We ran r²SCAN on Sc2InGa2N5 in R3m (at 1.5 GPa) and found that its atomic volume is 10.8 Å3/atom. We ran r2SCAN+rVV10 on Sc₄PtAu₂Ga in R3̄m and found that its atomic volume is 18.6 Å3/atom. We ran r²SCAN on VTaMoIr in F-43m and found that its atomic volume is 15.1 Å3/atom. When Ta₆PdPt in Pm3̄ (-0.8% uniaxial strain along [111]) is calculated with EAM (force field), the atomic volume is 18.2 Å3/atom. We ran r2SCAN+rVV10 on CrRu₂Rh₆ in C2/m (+2.4% biaxial strain in the (001) plane) and found that its atomic volume is 13.8 Å3/atom. When Ru₅Co₃PtNi in P4mm is calculated with MACE-MPA-0 (machine-learned potential), the atomic volume is 12.9 Å3/atom. When Ba₃Mg₂Cu₂As₄ in P3̄m1 (+2% uniaxial strain along [11-20]) is calculated with GGA-PBEsol, the atomic volume is 25.4 Å3/atom. We ran r2SCAN+D3(BJ) on C2N2O6S2 in C2/c (remark: doubtful) and found that its atomic volume is 12.8 Å3/atom. When Cu₂Sn₂Te₃ in P2₁/c (at 2 GPa) is calculated with GGA-PBEsol, the atomic volume is 23.2 Å3/atom. When C2N2Te2 in P212121 (at 2 GPa) is calculated with HSE06+D3, the atomic volume is 21.6 Å3/atom. When PtNiSi₂ in Pm is calculated with GGA-PBEsol, the atomic volume is 13.4 Å3/atom. We ran DFT-LDA on MgCu₂SiSe₄ in I4̄2m and found that its atomic volume is 21.6 Å3/atom. Experimentally, MgCu2SiSe4 (Pmn21) has a volume of 21.98 Å³/atom (293 K, diffraction). We ran SCAN+rVV10 on Mg₂GeSiP₄ in I4̄ and found that its atomic volume is 21.2 Å3/atom. When Sc₂FeAl₄Ga₂ in I4/mmm is calculated with revTPSS, the atomic volume is 16.9 Å3/atom. When YCo₂Zn in Pmma is calculated with SevenNet-0 (machine-learned potential), the atomic volume is 16.0 Å3/atom. We ran BLYP on Mg3N2 in P-3m1 (+1.5% biaxial strain in the (11-20) plane) and found that its atomic volume is 12.2 Å3/atom. When Ba₂CdBi₂ in Cmc2₁ is calculated with GGA-PBEsol, the atomic volume is 38.4 Å3/atom. When Sc2CrMnCSi2 in Cm (Cm order with 100% unlike pairs) is calculated with GGA-PBEsol, the atomic volume is 13.7 Å3/atom. When Ca2GeP2 in Cmc21 is calculated with HSE, the atomic volume is 22.5 Å3/atom. We ran EAM (force field) on Co₃Ni in P6̄m2 and found that its atomic volume is 11.0 Å3/atom. When zinc-blende beryllium sulfide in F4̄3m (-1% biaxial strain in the (001) plane) is calculated with vdW-DF3-opt2, the atomic volume is 14.1 Å3/atom. We ran GGA-PBEsol on NaLiHfF₆ in P312 and found that its atomic volume is 12.3 Å3/atom. When Pd2NiGa in P4/mmm is calculated with DFT-LDA, the atomic volume is 12.9 Å3/atom. When Be₂Pb₂SSe₃ in P3m1 is calculated with r²SCAN, the atomic volume is 25.1 Å3/atom.